Simulation summary

r2SCAN meta-GGA run on monoclinic Cr₄ZrN₅ (space group C2/m, no. 12), (201) facet finished: vacuum work function = 3.6 eV
r2SCAN meta-GGA run on rhombohedral Pt₄Bi₃Sb₅ (space group R3, no. 146) finished: compression modulus = 106 GPa
r2SCAN+U run on monoclinic AgPd₇O₁₂ (space group P2/m, no. 10), (101) facet (remark: perhaps lowered by a distortion) finished: surface energy = 1.1 J/m2
r2SCAN meta-GGA run on orthorhombic YMoN₂ (space group Pnma, no. 62), (103) facet finished: surface energy = 1.8 J/m2
r2SCAN meta-GGA run on monoclinic MgZn₇O₈ (space group Cm, no. 8), neutral Zn vacancy, at the Zn-rich extreme finished: defect formation enthalpy ΔH_f = 6.2 eV
r2SCAN meta-GGA run on triclinic Na₂BaNiAl₂₀TiO₃₅ (space group P-1, no. 2) finished: compression modulus = 170 GPa
r2SCAN meta-GGA run on orthorhombic PtSiSb (space group Pbca, no. 61), (001) facet, slab: large finished: energy of hydrogen adsorption with the regularized-restored SCAN (r²SCAN) functional = -0.09 eV, E_ads of CO (r2SCAN) = -0.91 eV, E_ads(H) − E_ads(CO) (r²SCAN) = 0.82 eV
HSE06 hybrid DFT run on orthorhombic Cs₈(N₃)₇(OH) (space group Pmm2, no. 25) finished: calculated band gap with SOC = 4.72 eV
r2SCAN meta-GGA run on orthorhombic Cs₃VO₃(O₂) (space group P2₁2₁2₁, no. 19) finished: total magnetic moment per atom = 0.0 μ_B/atom
r2SCAN+rVV10 run on rhombohedral LiCa₃AlAs₂S₂ (space group R3m, no. 160), neutral S vacancy, at the S-rich extreme finished: defect formation enthalpy ΔH_f = 5.4 eV
r2SCAN meta-GGA run on Mg9Ge2S8 (space group R3m), (11-26) surface (remark: may be polar) finished: surface energy = 0.7 J/m2
r2SCAN+rVV10 run on tetragonal NdTeF (space group P4/nmm, no. 129), face: (0 0 1) finished: Wulff-shape surface energy Σγ_hkl A_hkl/ΣA_hkl = 0.58 J/m2, percentage area of the main crystallographic form in the equilibrium habit = 41 %, flatness of the Wulff polyhedron = 1.88, equilibrium crystal shape (ECS) elongation = 1, sphericity (Wulff construction) = 0.84, energy of formation of a 5 nm nanocrystal = -2.825 eV per atom
r2SCAN meta-GGA run on trigonal Pb₂Al₆SnSi₆O₂₄ (space group P-3, no. 147) finished: total (electronic + ionic) dielectric constant = 16
r2SCAN+rVV10 run on triclinic Hg₁₁TcTe₄S₈ (space group P1, no. 1) finished: ΔE_f = -0.1 eV per atom
r2SCAN+rVV10 run on Rb9Sc8O16 (space group Cmmm) finished: compression modulus = 26 GPa
HSEsol run on Mg7Be15Ga2Te24 (space group P1) finished: calculated band gap = 1.2 eV
r2SCAN meta-GGA run on LiLa2CuO6 (space group R-3) finished: ΔE_f = -2.3 eV per atom
r2SCAN meta-GGA run on tetragonal Ca₄YO₅ (space group I4/mmm, no. 139) finished: compression modulus = 126 GPa
r2SCAN+rVV10 run on Sr3Sn4Se (space group I4/mcm) finished: elastic shear modulus = 30 GPa, Young's modulus = 73 GPa
r2SCAN meta-GGA run on hexagonal Ag₃Sb (space group P6₃/mmc, no. 194) finished: ΔE_f = 0.0 eV per atom; vs experimental value: Ag3Sb (Pmm2): formation enthalpy = 1.13 kJ/mol, or 0.002928 eV/atom (powder, EMF of galvanic cells against temperature)
r2SCAN+rVV10 run on monoclinic Ag₂ZnSnTe₃S (space group Cm, no. 8) finished: equilibrium crystal shape (ECS) elongation = 1.05, flatness of the Wulff polyhedron = 1, percentage area of the main crystallographic form in the equilibrium habit = 20 %, Wulff-shape surface energy Σγ_hkl A_hkl/ΣA_hkl = 0.43 J/m2, energy of formation of a 5 nm nanocrystal = -0.165 eV per atom, sphericity (Wulff construction) = 0.95
r2SCAN meta-GGA run on SrLaMg2O3F3 (space group Pmc21), (010) surface finished: surface energy = 1.0 J/m2
r2SCAN+rVV10 run on NaMg3AlTe5 (space group P213) finished: atomic volume = 32 Å3/atom
r2SCAN meta-GGA run on triclinic Ni₆IrZn₃Ga₂ (space group P1, no. 1), (001) facet (remark: on the NiIrZnGa side of (001), next to Ir) finished: dissociative adsorption barrier of gas-phase CH₄ (r2SCAN) = 0.55 eV, r2SCAN saddle-point energy for CH₄ dissociation = 0.55 eV
r2SCAN+U run on orthorhombic V₃(PO₄)₂ (vanadium(II) phosphate) (space group Pmna, no. 53), neutral vanadium vacancy, at the V-rich extreme finished: defect formation enthalpy ΔH_f = 2.1 eV
r2SCAN meta-GGA run on hexagonal Hf₅GaGe₃ (space group P6₃/mcm, no. 193), (10-12) facet finished: vacuum work function = 4.1 eV
r2SCAN meta-GGA run on orthorhombic Cu₇Ag (space group Pmmm, no. 47), (001) facet finished: vacuum work function = 4.3 eV
r2SCAN meta-GGA run on rhombohedral Ta₄Mo₃S₁₄ (space group R3, no. 146) finished: atomic volume = 20 Å3/atom
HSE06 hybrid DFT run on Aurivillius-phase Bi₂W₂O₉ (space group Pbcn, no. 60) finished: atomic volume = 14 Å3/atom; vs experimental value: volume = 13.41 Å³/atom (298 K, diffraction)
r2SCAN meta-GGA run on Tb2Ge2O7 (space group Fd-3m), neutral O vacancy, O-rich finished: defect formation enthalpy ΔH_f = 5.5 eV
r2SCAN meta-GGA run on monoclinic Ti₆InGa₂ (space group C2/m, no. 12), (132) facet finished: vacuum work function = 4.2 eV
r2SCAN meta-GGA run on α-germanium monosulfide finished: ε_∞ (r2SCAN) = 11.43; vs experimental value: electronic permittivity = 14.8 (along c)